N1 Ru1 W1 (P4/nmm), +2.4% strain applied along the [100] axis by DFT-r2SCAN → density of states within about 0.2 eV of the Fermi energy 0.677 states/eV per atom, uniaxial stress (+ tensile, − compressive) 11.04 GPa
Al1 As1 P1 Sb1 (Pmm2) by DFT-PBE → V/N 23.0 Å³/atom
Cd2 Se1 Te1 (R3m) by DFT-PBEsol → ρ_calc 5.747 g/cm3, average nearest-neighbor distance ⟨dNN⟩ 2.681 Å, cell parameter a 4.451 Å, unit-cell parameter c 21.80 Å, minimum distance from Cd to any other atom 2.633 Å
Si8 V1 W3 (Immm) by DFT-r2SCAN → formation energy from the elements -0.33 eV atom⁻¹
Mo1 S3 Se1 Ti1 (P3m1) by DFT (LDA) → K0 58 GPa
indium antimonide (InSb), +2% strain applied along the [110] axis by PBE+D3 → V/N 36.3 Å³/atom [experiment: unstrained InSb (F-43m): volume 33.98 Å³/atom (diffraction)]
α-alane (aluminum hydride) by DFT-PBEsol → V/N 8.0 Å³/atom [experiment: AlH3 (Pnnm): volume 9.52 Å³/atom (293 K, diffraction)]
Co3 Fe1 Mn1 Pd3 (Pmmm), [100], [001] shear strain component = +4.5% by DFT (LDA) → calculated bandgap energy 0.00 eV
Mg2 O3 Zn1 (P-3m1), uniaxial [0001] strain of +1.6%, laterally clamped by DFT-r2SCAN → average nearest-neighbor distance ⟨dNN⟩ 2.115 Å, shortest O nearest-neighbour distance 2.106 Å, longest O bond length in the first coordination shell 2.147 Å
Ag1 H8 Li3 N4 (I-4), ε_biax = +3% in the (001) plane, all other strains zero by DFT-PBEsol → reciprocal of the direction-averaged inverse hole effective mass 2.646 m0, E_strain 1.884 meV/atom, mean biaxial stress (tension positive) 1.610 GPa
Mn2 Pd1 Pt1 (Pmmm) by DFT-PBEsol → largest local spin magnetic moment μ_spin 3.536 μ_B [experiment: Mn2 Pd1 Pt1 (L1_0 (CuAu-I type), Pt/Pd disordered, P4/mmm): ordered moment 4.093 μB (for Mn, 296 K, neutron powder diffraction)]
rock-salt titanium carbide (Fm-3m), (111) plane strained biaxially by +1% by DFT-PBE → lowest zone-center optical phonon frequency (negative if imaginary) 486.9 cm⁻¹
W2MoSi6 (C222), -3.6% biaxial strain in the (010) plane, other dimensions held by PET-OMat-S (machine-learned potential) (remark: without LO-TO splitting) → highest phonon wavenumber at q = 0 (without LO–TO splitting) 481 cm⁻¹
Al2 Cd1 Ge1 O6 (R3), [1-100], [11-20] shear strain component = +0.75% by DFT-PBE → E_strain 0.173 meV/atom, shear stress σs 0.738 GPa
Ge1 Nb3 O8 (P4/mmm) by DFT-r2SCAN → GH 74.95 GPa, Young's modulus E in the Hill approximation 197.4 GPa, elastic constant C11 364.4 GPa, elastic constant C12 236.9 GPa, elastic constant C13 49.66 GPa, elastic constant C33 289.0 GPa
germanium-IV by PW91 (remark: doubtful: it includes the strain energy of another functional's geometry) → E − E_lonsdaleite 122.1 meV/atom
karrooite (MgTi2O5) (Cmcm), +1% biaxial strain in the (001) plane by SevenNet-l3i5 (machine-learned potential) → E_strain 2.439 meV/atom, mean biaxial stress (tension positive) 3.304 GPa
Ge1 Si7 Zr4 (C2) by DFT (LDA) → density of states within about 0.4 eV of the Fermi energy 0.339 states/eV per atom
As1 Ga4 P1 Sb2 (P1), Cm ordered phase, 54% dissimilar pairs by DFT (LDA) → relative energy vs. the Cm ordering with 46% heteroatomic pairs -23.10 meV/atom
Heusler LiPd₂Ge (Fm-3m) by DFT-r2SCAN (remark: doubtful: it includes the strain energy of another functional's geometry) → formation energy from the elements -0.59 eV atom⁻¹
Ga2 Hg2 Mn1 (Fmmm), ε_biax = -3.6% in the (001) plane, all other strains zero by DFT-PBE (remark: not the ground state) → density of states within about 0.2 eV of the Fermi energy 0.481 states/eV per atom, spin polarisation of the electronic states near the Fermi level -85.19 %, largest local spin magnetic moment μ_spin 1.336 μ_B
F4 Mn1 Ni1 (Cmmm) by MACE-MPA-0 (machine-learned potential) → lowest zone-center optical phonon frequency (negative if imaginary) 83.86 cm⁻¹
WNbO4 (Cmmm), -1.5% uniaxial strain along [010], other dimensions held by DFT (LDA) → density of states within about 0.2 eV of the Fermi energy 0.459 states/eV per atom, E_strain 5.314 meV/atom, uniaxial stress (+ tensile, − compressive) -10.47 GPa
Ge3 O8 Si1 (C2/m), -1.6% strain applied along the [100] axis by DFT-PBEsol → longest Si bond length in the first coordination shell 1.825 Å, avg. transverse strain εT 0.508 %
3R-molybdenum diselenide (R3m), (0001) plane strained biaxially by -1.5% by rev-vdW-DF2 (remark: without LO-TO splitting) → highest phonon wavenumber at q = 0 (without LO–TO splitting) 342 cm⁻¹ [experiment: MoSe2 (bilayer, P63/mmc): highest zone-centre phonon 354 cm⁻¹ (few layers, 2 layers, 4 K, near-resonant Raman)]
Y2TaSbO8 (Cm) by optB88-vdW (remark: doubtful) → average electron effective mass 1.53 m0
Co1 Fe2 Ni1 (P4/mmm), fixed Fe₂CoPd cell by DFT-PBEsol → average nearest-neighbor distance ⟨dNN⟩ 2.563 Å, average Ni-site bond length (12 nearest neighbors) 2.577 Å
wurtzite gallium arsenide, (0001) plane strained biaxially by +1.5% by MS2 → E_strain 5.476 meV/atom, mean biaxial stress (tension positive) 2.460 GPa
IGZO (InGaZnO₄) (R3m), -1.5% strain applied along the [0001] axis by DFT-PBEsol → cell parameter a 3.335 Å, unit-cell parameter c 25.41 Å, ρ_calc 6.391 g/cm3, average nearest-neighbor distance ⟨dNN⟩ 1.979 Å, shortest In nearest-neighbour distance 2.187 Å, longest In bond length in the first coordination shell 2.195 Å [experiment: InGaZnO4 (amorphous): density 5.9 g/cm³ (film, X-ray reflectivity)]
Cu2 Ga1 O4 Sc1 (P-3m1), ε_biax = +3% in the (0001) plane, all other strains zero by DFT-PBE (remark: doubtful) → reciprocal of the direction-averaged inverse hole effective mass 2.960 m0, E_strain 17.55 meV/atom
Ge4Si (Imma), -3% biaxial strain in the (001) plane by GFN1-xTB (tight binding) → E_strain 15.84 meV/atom, mean biaxial stress (tension positive) -3.638 GPa
Ga2 N5 Sc2 Y1 (R3m) by DFT-PBEsol → V/N 11.1 Å³/atom